{"compound": "NbRuRhCu", "space_group": "P4mm", "system": "on the lattice of NbRuRhAl", "method": "vdW-DF2", "computed band gap [eV]": 0.00}
{"compound": "KZnSb", "space_group": "No. 187", "system": "ε_biax = +4.5% in the (0001) plane, all other strains zero", "method": "LDA+SOC", "computed band gap [eV]": 0.00}
{"compound": "SnGe", "space_group": "No. 216", "system": "+1.5% isotropic strain within the (001) plane", "method": "SCAN", "computed band gap [eV]": 0.00}
{"compound": "CsO", "space_group": "Immm", "system": "+1.2% biaxial strain in the (001) plane", "method": "GLLB-SC", "computed band gap [eV]": 4.70}
{"compound": "C", "space_group": "No. 227", "system": "-1.6% isotropic strain within the (001) plane", "measured": "unstrained C (diamond, Fd-3m): band gap 5.4 eV (0 K)", "method": "revPBE", "computed band gap [eV]": 3.95}
{"compound": "lonsdaleite Si", "system": "at a pressure of 4 GPa", "measured": "Si (4-layer polytype, P63/mmc) at ambient pressure: band gap 1.2 eV (optical transmission)", "method": "HSE06@PBE", "computed band gap [eV]": 0.88}
{"compound": "zinc blende BeS", "system": "uniaxial strain ∥ [111]: +1.6%", "measured": "unstrained BeS (F-43m): band gap 5.5 eV", "method": "HSE06", "computed band gap [eV]": 4.10}
{"compound": "BaCO3", "space_group": "No. 160", "system": "uniaxial strain ∥ [0001]: +4.5%", "method": "GW (G0W0 from PBE)", "computed band gap [eV]": 6.82}
{"compound": "ZnSiN2", "space_group": "No. 160", "system": "-4.5% isotropic strain within the (0001) plane", "method": "HSE06@PBE", "computed band gap [eV]": 2.09}
{"compound": "InAlP2", "space_group": "P-4m2", "system": "on the lattice of GaAlP2", "measured": "Al0.5In0.5P (alloy, F-43m): smallest direct gap 2.61 eV (film, 6e+17 carriers per cm³, p-type cladding layer in laser structure, photoreflectance)", "method": "GW (G0W0 from PBEsol)", "computed band gap [eV]": 1.91}
{"compound": "antifluorite Na2Se", "space_group": "Fm-3m", "method": "rSCAN", "computed band gap [eV]": 2.61}
{"compound": "body-centered cubic V", "system": "uniaxial strain ∥ [001]: +0.5%", "measured": "unstrained V (Im-3m): band gap 0 eV (a metal, no gap)", "method": "r2SCAN", "computed band gap [eV]": 0.00}
{"compound": "Nb4Fe4Sb3As", "space_group": "No. 215", "method": "PBEsol", "computed band gap [eV]": 0.47}
{"compound": "rock-salt CaSe", "space_group": "Fm-3m", "system": "-1% biaxial strain in the (001) plane", "measured": "unstrained CaSe (NaCl type, Fm-3m): band gap 3.85 eV (single crystal, 2 K, indirect, X conduction band to Γ valence band)", "method": "AM05", "computed band gap [eV]": 1.86}
{"compound": "antifluorite Li2O", "measured": "band gap 8.0 eV", "method": "GW (G0W0 from PBEsol)", "computed band gap [eV]": 7.40}
{"compound": "GaAlN2", "space_group": "No. 123", "system": "at a pressure of 10 GPa", "method": "LDA", "computed band gap [eV]": 1.29}
{"compound": "Al4As3P", "space_group": "P-43m", "method": "B3LYP", "computed band gap [eV]": 2.86}
{"compound": "Zr3HfN4", "space_group": "No. 65", "method": "r2SCAN", "computed band gap [eV]": 0.00}
{"compound": "CdAs2O6", "space_group": "No. 162", "system": "at a pressure of 3 GPa", "method": "PBEsol", "computed band gap [eV]": 2.12}
{"compound": "TaVMoP3", "space_group": "P3m1", "method": "r2SCAN", "computed band gap [eV]": 0.00}
{"compound": "cubic K3Bi", "method": "LDA", "remark": "doubtful: the gap is so narrow that the bands may be crossed or inverted", "computed band gap [eV]": 0.11}
{"compound": "KZnAs", "space_group": "P63/mmc", "system": "+1.5% uniaxial strain along [0001]", "method": "HSE06@PBE", "computed band gap [eV]": 1.17}
{"compound": "BN", "space_group": "No. 216", "measured": "band gap 6.4 eV (zincblende, 300 K, indirect)", "method": "GW (G0W0 from PBEsol)", "computed band gap [eV]": 6.05}
{"compound": "zinc blende ZnS", "space_group": "No. 216", "measured": "band gap 3.6 eV (sphalerite, at Γ)", "method": "PBE", "computed band gap [eV]": 2.02}